{"formula": "trigonal PbZnTe₂", "sg": "P3m1", "xc": "LDA", "formation energy per atom [eV atom⁻¹]": -0.22}
{"formula": "trigonal MoRuN₂", "sg": "P3m1", "case": "under 10 GPa pressure", "xc": "PET-OMAD-S (machine-learned potential)", "mean atomic volume [A^3/atom]": 9.5}
{"formula": "tetragonal VCoB₂", "sg": "I-4m2", "case": "under 2.5 GPa pressure", "xc": "PET-MAD-S 1.6 (machine-learned potential)", "mean atomic volume [A^3/atom]": 8.2}
{"formula": "tetragonal Au₂HgSnTe₄", "sg": "I-42m", "case": "under 1 GPa pressure", "xc": "LDA", "density of states within about 0.2 eV of the Fermi energy [states/eV per atom]": 0.158}
{"formula": "Ba2SrO3", "sg": "P-3m1", "xc": "GGA-PBEsol", "formation energy per atom [eV atom⁻¹]": -2.84}
{"formula": "body-centered cubic potassium", "lab value": "volume = 72.23 Å³/atom (78 K, diffraction)", "xc": "GGA-PBE", "mean atomic volume [A^3/atom]": 73.6}
{"formula": "BaSi2", "sg": "P6/mmm", "lab value": "volume = 26.87 Å³/atom (diffraction)", "xc": "r²SCAN+D3(BJ)", "mean atomic volume [A^3/atom]": 24.8}
{"formula": "monoclinic NiAgCu₂", "sg": "P2", "case": "(001) biaxial strain, ε_∥ = +4.5%, ε_⊥ = 0", "xc": "GGA-PBEsol", "average nearest-neighbor distance ⟨d_NN⟩ [Å]": 2.622, "distance from copper to the closest atom in its first coordination shell [Å]": 2.599, "maximum first-shell bond length around copper [Å]": 2.836}
{"formula": "ordered WSe₁.₅S₀.₅", "case": "atomically thin sheet", "xc": "PET-OMAD-S (machine-learned potential)", "minimum optical phonon frequency ω_min at the Γ point (imaginary modes negative) [1/cm]": 104.7}
{"formula": "orthorhombic ordered TiCl₁.₅I₁.₅", "sg": "Amm2", "xc": "r²SCAN", "net magnetic moment μ [μB/atom]": 0.02}
{"formula": "tetragonal WReO₆", "sg": "P4cc", "case": "under 2.5 GPa pressure", "xc": "PET-OMAD-S (machine-learned potential)", "mean atomic volume [A^3/atom]": 13.3}
{"formula": "trigonal AuGa₂", "sg": "P-3m1", "lab value": "AuGa2 (Fm-3m): volume = 18.57 Å³/atom (diffraction)", "xc": "PET-OMat-S (machine-learned potential)", "mean atomic volume [A^3/atom]": 18.6}
{"formula": "orthorhombic CdGeO₂I₂", "sg": "Pmm2", "xc": "PBE+D3(BJ)", "density ρ [g/cm³]": 5.934, "average nearest-neighbor distance ⟨d_NN⟩ [Å]": 2.299, "cell parameter a [Å]": 3.649, "unit-cell parameter b [Å]": 3.772, "c-axis length [Å]": 9.570, "⟨d_NN⟩ (I site, 2-fold coordination) [Å]": 2.816}
{"formula": "tetragonal LiFeP", "sg": "P4/nmm", "case": "uniaxially strained by +3% along [001]", "xc": "r²SCAN", "remark": "without LO-TO splitting", "top zone-centre optical mode [1/cm]": 418}
{"formula": "cubic NaLaZr₂O₆", "sg": "Fm-3m", "xc": "MACE-MPA-0 (machine-learned potential)", "relative energy vs. the Amm2 polymorph [meV atom⁻¹]": 108.4}
{"formula": "monoclinic SnGeSiN₄", "sg": "Pm", "case": "uniaxially strained by -0.5% along [100]", "xc": "PBE+D3(BJ)", "effective mass of electrons [m0]": 0.30}
{"formula": "ordered W₀.₅Mo₀.₅S₂", "case": "atomically thin sheet, in-plane ε_xx = ε_yy = -1.5%", "xc": "HSE06@PBE", "electron affinity (EA) [eV]": 3.54}
{"formula": "Hf6TiC7", "sg": "R-3m", "xc": "SevenNet-0 (machine-learned potential)", "arithmetic mean of the Voigt and Reuss shear moduli [GPa]": 147.7, "Hill Young's modulus E_H [GPa]": 370.3, "stiffness matrix element C11 [GPa]": 444.1, "stiffness matrix element C12 [GPa]": 145.3, "stiffness matrix element C13 [GPa]": 169.9, "stiffness matrix element C33 [GPa]": 399.5}
{"formula": "nitratine (NaNO3)", "sg": "R-3c", "xc": "HSE06@PBE", "computed energy gap [eV]": 5.11}
{"formula": "zinc telluride", "lab value": "highest zone-centre phonon = 177 cm⁻¹ (zinc blende, single crystal, 300 K, off-resonance Raman)", "xc": "GGA-PBEsol", "remark": "without LO-TO splitting", "top zone-centre optical mode [1/cm]": 186}
{"formula": "trigonal ordered Hg₀.₅Zn₀.₅S", "sg": "P3m1", "xc": "GGA-PBEsol", "mean atomic volume [A^3/atom]": 22.2}
{"formula": "tetragonal LaScNb₂O₈", "sg": "I-4", "case": "uniaxially strained by -3% along [001]", "xc": "MACE-MPA-0 (machine-learned potential)", "E_strained − E_unstrained [meV atom⁻¹]": 4.743, "uniaxial tensile stress (negative in compression) [GPa]": -3.988}
{"formula": "tetragonal TlGaSSe", "sg": "P4/mmm", "case": "using the TlInSSe cell parameters", "xc": "GGA-PBEsol", "density of states within about 0.2 eV of the Fermi energy [states/eV per atom]": 0.559, "mean Fermi speed [10⁵ m/s]": 6.407}
{"formula": "galena (PbS)", "sg": "Fm-3m", "lab value": "smallest direct gap = 0.41 eV (rocksalt, 300 K, direct)", "xc": "GW (G₀W₀@PBE)", "computed minimum direct band gap [eV]": 0.780}
{"formula": "monoclinic VBrCl", "sg": "Cm", "xc": "MACE-MPA-0+D3(BJ) (machine-learned potential)", "remark": "doubtful", "mean atomic volume [A^3/atom]": 23.0}
{"formula": "2H-niobium diselenide", "case": "(0001)-plane biaxial strain: +0.5%", "xc": "GFN1-xTB (tight binding)", "remark": "doubtful: it relaxed to a cell whose proportions differ from the given one's by over 8%", "density of states within about 0.2 eV of the Fermi energy [states/eV per atom]": 1.475, "E_strained − E_unstrained [meV atom⁻¹]": 0.452, "average in-plane normal stress (+ tensile, − compressive) [GPa]": 0.534}
{"formula": "KCeTiO4", "sg": "P4/nmm", "xc": "GGA-PBEsol", "mean atomic volume [A^3/atom]": 13.7}
{"formula": "rhombohedral AgCuAl₂", "sg": "R3m", "xc": "PET-OMat-S (machine-learned potential)", "mean atomic volume [A^3/atom]": 15.5}
{"formula": "monoclinic CSi₇", "sg": "Cm", "xc": "GGA-PBE", "remark": "doubtful: it includes the strain energy of another functional's geometry", "formation energy per atom [eV atom⁻¹]": 0.21}
{"formula": "trigonal Cs₄RhAuC₄", "sg": "P-3m1", "xc": "GGA-PBEsol", "formation energy per atom [eV atom⁻¹]": 0.15}
{"formula": "hexagonal NiAg", "sg": "P6₃/mmc", "xc": "EAM (force field)", "mean atomic volume [A^3/atom]": 14.5}
{"formula": "HfGeSi2O8", "sg": "Imm2", "case": "+2% biaxial strain in the (001) plane, other dimensions held", "xc": "HSE06@PBE", "computed energy gap [eV]": 4.27}